luzonite Ga3AlAs4 (space group P-43m) by r²SCAN → shear modulus 47 GPa, modulus of elasticity 116 GPa
orthorhombic Hg2CdSe3 (space group Imm2) by r²SCAN → calculated energy gap 0.00 eV
tetragonal Y7V8TcO32 (space group I-4) by r²SCAN → mass density 4.86 g/cm3, decomposition energy (negative if stable) 72 meV atom⁻¹, crystal binding energy relative to isolated atoms 6.48 eV/atom
monoclinic Bi2Te2O5(TeO3)2 by r²SCAN → bulk modulus K 41 GPa
M′-NdTaO4 by r²SCAN → volume per atom 13.2 A^3/atom [experimental value: NdTaO4 (C2/c): volume = 13.12 Å³/atom (diffraction)]
orthorhombic Eu2GaSi (space group Amm2) by r2SCAN+rVV10 → maximum on-site magnetic moment 6.82 Bohr magnetons, net magnetization 0.00 T, Fermi-level spin polarization magnitude 0.00 %, FM stabilisation energy against the most favourable competing order -12 meV per magnetic atom
trigonal Bi4MgTe7 (space group P-3m1) by optB86b-vdW → magnetic moment 0.00 μB/atom
cementite-type Fe3B by r²SCAN → volume per atom 9.9 A^3/atom